Computed values

* Fe2Ni10AsP [I4/mmm]: mBEEF (remark: doubtful: it includes the strain energy of another functional's geometry) formation energy from the elements -0.2 eV per atom
* black zinc diphosphide, Ga_Zn center (site 1 of 2), site fraction 1/8: HSE06 calculated largest Eg near the Fermi energy 1.307 eV, calculated E_gap (HOMO-LUMO) 0.000 eV [experiment: undoped ZnP2 (beta, monoclinic, P21/c): band gap 1.6 eV (exciton optical spectroscopy)]
* YIr3 [C2/m]: HISS DOS near EF (about ±0.4 eV) 0.560 states/eV per atom
* Pd4GeSe8 [I-4m2], neutral Ge_Se center (3-fold site), 26-atom supercell: vdW-DF-C09 DOS near EF (about ±0.4 eV) 0.471 states/eV per atom
* Pb2As3O6Br [P21/m], S substituting for Br, 1 in 4: r2SCAN cell spin magnetic moment 1 Bohr magnetons, largest local magnetic moment (spin contribution) 0.599 Bohr magnetons
* WRu2Al [P4/mmm]: r2SCAN cell volume per atom 14 Å³ per atom
* W2Mo5 [I4/mmm]: mBEEF DOS near EF (about ±0.4 eV) 0.563 states/eV per atom
* Mg3BeC2 [Pn-3m]: PET-MAD-S 1.6 (machine-learned potential) (remark: doubtful: the cell and its end members may not have kept one structure) ΔE_mix vs. Fm-3m Mg2C and Fm-3m Be2C 234.1 meV per atom
* BaZrN2, (100) film, about 10 Å thick, with Ca for the outermost Ba: HSE06 electron affinity 1.5 eV
* In2Al4PSb5 [P1], neutral P_Al center (site 1 of 4), 24 atoms per supercell, pure elements as reference: PBEsol formation energy E_f 1.6 eV
* Hf4Ti2CN5 [P1]: r2SCAN cell parameter a 3.164 Å, lattice parameter b 5.490 Å, cell length c 8.289 Å
* Zr2CrN3 [Immm], (0 0 1) slab, 9.3 Å thick: LDA DOS near EF (about ±0.2 eV) 0.347 states/eV per atom, DOS spin polarization near EF 3.34 %, largest local magnetic moment (spin contribution) 2.786 Bohr magnetons